C19H21NO3 (P1): theory against experiment

Volume
- calculated, r2SCAN+rVV10: 8.57 Å³/atom
- measured: 8.97 Å³/atom (100 K, diffraction)